First-principles data

| Formula | Symmetry | Case | Method | Remark | Result | lab value |
|---|---|---|---|---|---|---|
| MnPt₅ | No. 65 | under biaxial strain of +2% in the (010) plane | r²SCAN | - | unit-cell parameter a 3.981 angstrom; cell parameter along the b axis 11.56 angstrom; c 3.996 angstrom; calculated density 18.61 g/cc; average nearest-neighbor distance ⟨dNN⟩ 2.739 angstrom; minimum distance from Mn to its nearest neighbors 2.724 angstrom | - |
| Cs2PdF6 | P-3m1 | - | HSE06 | - | calculated energy gap 4.70 eV | - |
| δ-tungsten mononitride | - | - | GGA-PBEsol | - | C13 283.9 GPa; C33 746.2 GPa; C44 127.9 GPa; Poisson's ratio (Voigt–Reuss–Hill average) 0.306; polycrystalline longitudinal elastic wave velocity vl 6.312 km/s; isotropic aggregate VS 3.335 km/s | - |
| MgRh₂NiC | No. 123 | -2.4% (110) biaxial strain, out-of-plane dimension fixed | LAK | - | calculated energy gap 0.00 eV | - |
| IrGe₂ | No. 225 | - | HSE06 | doubtful: it includes the strain energy of another functional's geometry | heat of formation -0.29 eV per atom | - |
| rhombohedral graphite (carbon) | No. 166 | pressure: 4 GPa | r2SCAN+rVV10 | - | cell volume per atom 8.1 A^3/atom | C (R-3m) at ambient pressure: volume 8.74 Å³/atom (diffraction) |
| LiSb₃O₄F₂ | No. 38 | - | r²SCAN | - | cell volume per atom 15.8 A^3/atom | - |
| CsKRb2Li4Te4 | I4mm | -0.75% biaxial strain in the (001) plane | r²SCAN | without LO-TO splitting | top zone-centre optical mode 322 cm-1 | - |
| HgBe₃S₂Se₂ | No. 35 | - | GGA-PBEsol | doubtful | reciprocal of the direction-averaged inverse hole effective mass 0.651 mₑ | - |
| NiSi (nickel monosilicide) | No. 194 | - | WC | - | DOS within ~0.2 eV of EF 0.478 states/eV per atom; average vF 7.078 10⁵ m/s | - |
| Cu2ZnSiS2Te2 | Fmm2 | - | PET-MAD-S 1.6+D3(BJ) (machine-learned potential) | - | bulk modulus B0 69 GPa | - |
| Mg3Hg3Se4Te2 | P3m1 | - | r²SCAN | - | heat of formation -0.78 eV per atom | - |
| Cd₂ZnF₆ | No. 164 | - | PET-MAD-S 1.6 (machine-learned potential) | without LO-TO splitting | top zone-centre optical mode 513 cm-1 | - |
| Tl₂PtBr₂Cl₄ | No. 139 | - | r²SCAN | - | average ε∞ 4.351; directionally averaged long-wavelength refractive index 2.086 | - |
| ZrAgGa | P-6m2 | - | LDA | - | cell volume per atom 17.4 A^3/atom | - |
| ScCo₂Hf | No. 225 | - | HSE03 | - | cell volume per atom 16.3 A^3/atom | - |
| SrCa₃Ge₄ | No. 8 | -2% [100] uniaxial strain | HSE12s | - | DOS within ~0.2 eV of EF 0.341 states/eV per atom; energy relative to the unstrained structure 2.371 meV atom⁻¹; uniaxial normal stress (compression negative) -1.546 GPa | - |
| SrPbMg₂O₂S₂ | No. 156 | - | rVV10 | - | me* 0.36 mₑ | - |
| CaSiTeO₆ | No. 188 | ε = +4.5% along [0001], all other strain components zero | r²SCAN | - | lowest zone-center optical phonon frequency (negative if imaginary) 53.52 cm-1; average ε∞ 3.147; directionally averaged long-wavelength refractive index 1.774; birefringence n∥ − n⊥ relative to the optic axis -0.140 | - |
| Ba2SCl2 | P-3m1 | - | TASK | - | calculated Eg (direct) 5.106 eV | - |
| Ni2GeO6 | C2/m | - | r2SCAN+rVV10 | - | calculated density 5.255 g/cc; average nearest-neighbor distance ⟨dNN⟩ 1.863 angstrom; unit-cell parameter a 11.90 angstrom; cell parameter along the b axis 2.807 angstrom; c 5.522 angstrom; angle between the a and c axes of the conventional cell 101.5 deg | - |
| BaSrSn₂N₄ | No. 82 | -0.5% [110] uniaxial strain | DSH+SOC | - | calculated energy gap 2.68 eV | - |
| SbI₃Br₂Cl₆ | No. 2 | pressure: 6 GPa | DD-RSH-CAM | - | calculated energy gap 2.20 eV | - |
| MgAu₂ZnAl | No. 156 | - | GGA-PBEsol | - | bulk resistivity at room temperature 8.0 micro-ohm cm | - |